Computed values

Compound, Symmetry, System, Theory, Remark, Result, experiment
Ba2RuPbO6 (barium ruthenium lead oxide), "P4/mmm, no. 123", -, DFT (PBEsol), -, density of states within about 0.2 eV of the Fermi level 0.215 states/eV per atom; spin polarisation near the Fermi level -41.97 %; largest spin moment on one atom 1.843 μB, -
intermetallic FeIrMn2, "Fm-3m, no. 225", +1% [001] uniaxial strain, DFT-LDA, -, volume 11.8 Å³ per atom, -
Ga2AlP2As, "P3m1, no. 156", -1% [1-100] uniaxial strain, DFT (PBE), -, computed band gap 1.22 eV, -
Sn2ZnO3 (tin zinc oxide), -, "2D sheet, in-plane εxx = εyy = +2%", PET-OMAD-S (machine-learned potential), without LO-TO splitting, highest zone-center phonon frequency 507 cm⁻¹, -
W2MoS3Se3, -, sheet, DFT (PBEsol), doubtful, ionization potential 5.37 eV, -
alpha-Ti3AlC2, -, -3% (0001) biaxial strain, r2SCAN meta-GGA, -, lattice constant a 2.980 Å; lattice constant c 18.89 Å; density 4.449 g/cm³; mean distance to the nearest neighbour 2.204 Å; shortest distance from Al to its first shell of neighbours 2.879 Å; longest distance from Al to its first shell of neighbours 2.980 Å, "unstrained Ti3AlC2 (312 MAX phase, P63/mmc): density 4.2 g/cm³; unstrained Ti3AlC2 (P63/mmc): a = 3.079, c = 18.589 Å (polycrystal, Rietveld refinement)"
Ga5AlAs6 (gallium aluminum arsenide), "P3m1, no. 156", -, GFN1-xTB (tight binding), -, elastic constant C44 26.01 GPa; Poisson's ratio (Hill average) 0.261; Vickers hardness (empirical estimate) 4.007 GPa; longitudinal speed of sound in a polycrystal 4.123 km/s; transverse speed of sound in a polycrystal 2.345 km/s; elastic Debye temperature 270.3 K, -
WAlN2 (tungsten aluminum nitride), "P3m1, no. 156", +2.4% (0001) biaxial strain, DFT (PBEsol), -, "density of states within about 0.2 eV of the Fermi level 0.703 states/eV per atom; mean Fermi velocity 2.377 10⁵ m/s; energy relative to the unstrained cell 16.20 meV/atom; mean in-plane stress, positive in tension 9.752 GPa", -
LaYS3 (lanthanum yttrium sulfide), "P3m1, no. 156", +0.5% [11-20] uniaxial strain, DFT (PBEsol), -, lowest optical phonon at the zone centre (negative if imaginary) 83.67 cm⁻¹, -
CaTiO3, P4mm, -, PET-MAD-S 1.6 (machine-learned potential), doubtful: it relaxed to a cell whose proportions differ from the given one's by over 8%; without LO-TO splitting, highest zone-center phonon frequency 654 cm⁻¹, -
MgSnO2 (magnesium tin oxide), "P21/m, no. 11", -, DFT-LDA, doubtful: it includes the strain energy of another functional's geometry, formation energy -2.08 eV per atom, -
SrAuAs (strontium gold arsenide), "P63/mmc, no. 194", +1.5% (10-10) biaxial strain, PET-OMat-S (machine-learned potential), -, "energy relative to the unstrained cell 3.595 meV/atom; mean in-plane stress, positive in tension 1.462 GPa", -